DFT results

yttrium monoaluminate (YAlO3) (Imma), (001) in-plane biaxial strain of +2%, no out-of-plane cell relaxation
functional: LDA
calculated band gap: 4.30 eV

NbMo3S8 (Pmm2), +4.5% [001] uniaxial strain, lateral dimensions fixed
functional: PBE+D3(BJ)
calculated band gap: 0.00 eV

NaInSe2 (R-3m), -1.2% uniaxial strain parallel to [1-100]
functional: PBEsol
calculated band gap: 0.94 eV

lithium orthozirconate (Li4ZrO4) (Cmcm)
functional: vdW-DF-cx
calculated band gap: 4.48 eV

MgCd2SeTe2 (Cm), +3% uniaxial strain parallel to [010]
functional: HSE06@PBE
calculated band gap: 1.80 eV

SnCdS2 (P-6m2), lattice fixed to that of SnHgS2
functional: PBE0@PBE
calculated band gap: 1.49 eV

K2PdC2 (P-3m1)
functional: GW (G0W0 from PBE)
calculated band gap: 2.07 eV
experimental value: optical gap 2.55 eV (at the absorption edge's inflection point, at an unstated temperature, by diffuse reflectance, on a powder)

WMoO6 (Pm)
functional: PBE0@PBE
calculated band gap: 3.73 eV

O3-sodium cobalt oxide (R-3m)
functional: PBEsol
calculated band gap: 0.82 eV

Y4PSe3 (Pm-3m), lattice fixed to that of Y4PS3
functional: WC
calculated band gap: 0.00 eV

YScAlN3 (P3m1), (0001) in-plane biaxial strain of +1.5%, no out-of-plane cell relaxation
functional: WC
calculated band gap: 0.31 eV

Cs2LiInCl6 (R-3m), (0001) plane strained biaxially by +1.6%
functional: r²SCAN
calculated band gap: 3.97 eV

AgTaO3 (R3c)
functional: HSE06
calculated band gap: 3.31 eV

pyrite-type copper disulphide, starting from the Pbca phase
functional: PBE+D3(BJ)
calculated band gap: 0.00 eV
experimental value: band gap 0 eV (pyrite, a metal, no gap)

HfSSe (P3m1)
functional: GW (G0W0 from PBE)
calculated band gap: 1.30 eV

MnP-type NiSi (Pnma), -1% uniaxial strain along [010]
functional: PBEsol
calculated band gap: 0.00 eV
experimental value: unstrained NiSi (Pnma): band gap 0 eV (a metal, no gap)

Ni3Zn3Ge2 (Pm), (001) plane strained biaxially by +1%
functional: PBEsol
calculated band gap: 0.00 eV

Al6P5As (P-4m2), under 1 GPa
functional: PBE0@PBE
calculated band gap: 2.73 eV

W3MoS2Se6 (P3m1), +1.2% uniaxial strain along [11-20]
functional: optB88-vdW
calculated band gap: 0.62 eV

In2Ge2O5 (P-3m1), on the lattice of Sc2Ge2O5
functional: HSEsol
calculated band gap: 1.30 eV

MgZnW2O8 (P2), (001) plane strained biaxially by -1%
functional: PBE0@PBE
calculated band gap: 5.58 eV

La2YAl3O9 (P-3m1)
functional: PBE0
calculated band gap: 5.43 eV

Ti2Ni2GeSi (P21/m)
functional: PBEsol
calculated band gap: 0.00 eV

niobium(III) nitride (NbN) (I41md)
functional: HSE06
calculated band gap: 0.84 eV
experimental value: NbN (Fm-3m): band gap 0 eV (a metal, no gap)